{"formula": "WPd8", "sg": "I4/mmm", "xc": "MACE-MPA-0 (machine-learned potential)", "volume [Å³/atom]": 15.4}
{"formula": "ordered Cd0.75Hg0.25Te", "sg": "Amm2", "xc": "r²SCAN", "calculated band gap [eV]": 0.58, "experimental value": "Cd0.75Hg0.25Te (alloy, F-43m): optical gap 1.03 eV (film, electrodeposited, annealed at 300 C, optical absorption)"}
{"formula": "MgO2Sn", "sg": "I4mm", "xc": "MACE-MPA-0+D3(BJ) (machine-learned potential)", "formation energy [eV/atom]": -2.02}
{"formula": "RhGe2", "sg": "Fm-3m", "xc": "r²SCAN", "lattice constant a [Å]": 5.886, "density [g/cm³]": 8.082, "mean distance to the nearest neighbour [Å]": 2.549}
{"formula": "AgCaPb2", "sg": "P4/nmm", "xc": "HSE", "shear modulus (Hill average) [GPa]": 11.01, "Young's modulus (Hill average) [GPa]": 30.38, "elastic constant C11 [GPa]": 55.23, "elastic constant C12 [GPa]": 36.08, "elastic constant C13 [GPa]": 35.19, "elastic constant C33 [GPa]": 54.22}
{"formula": "Na2SrSe2", "sg": "P-3m1", "case": "-2% biaxial strain in the (11-20) plane", "xc": "HSE", "calculated band gap [eV]": 3.38}
{"formula": "RhScSi", "sg": "Pnma", "xc": "r2SCAN+SOC", "density of states within about 0.4 eV of the Fermi level [states/eV per atom]": 0.419}
{"formula": "fluorite-type silica", "xc": "CHGNet 0.3.0 (machine-learned potential)", "volume [Å³/atom]": 8.4, "experimental value": "SiO2 (P3221): volume 12.54 Å³/atom (diffraction)"}
{"formula": "Mo5Ni2Ru3", "sg": "Cm", "case": "external pressure of 10 GPa", "xc": "r²SCAN", "density of states within about 0.2 eV of the Fermi level [states/eV per atom]": 0.866}
{"formula": "ScSF", "sg": "Pmmn", "xc": "HSE06+D3", "electron effective mass [m_e]": 1.77}
{"formula": "CGaOY", "sg": "R-3m", "xc": "GGA-PBEsol", "electron effective mass [m_e]": 0.53}
{"formula": "AlMg2Ti", "sg": "P4/mmm", "xc": "r²SCAN", "elastic constant C13 [GPa]": 43.00, "elastic constant C33 [GPa]": 136.2, "elastic constant C44 [GPa]": 70.24, "Poisson's ratio (Hill average)": 0.232}
{"formula": "chalcopyrite silver gallium telluride", "xc": "GGA-PBEsol", "volume [Å³/atom]": 29.8, "experimental value": "volume 29.51 Å³/atom (diffraction)"}
{"formula": "HfO2TiZr2", "sg": "P1", "xc": "HSE", "volume [Å³/atom]": 14.8}
{"formula": "AgIn2Sc", "sg": "Fm-3m", "xc": "HSE", "remark": "doubtful: it includes the strain energy of another functional's geometry", "formation energy [eV/atom]": -0.22}
{"formula": "CH3Cl", "sg": "P21/c", "xc": "rVV10", "electron effective mass [m_e]": 2.08}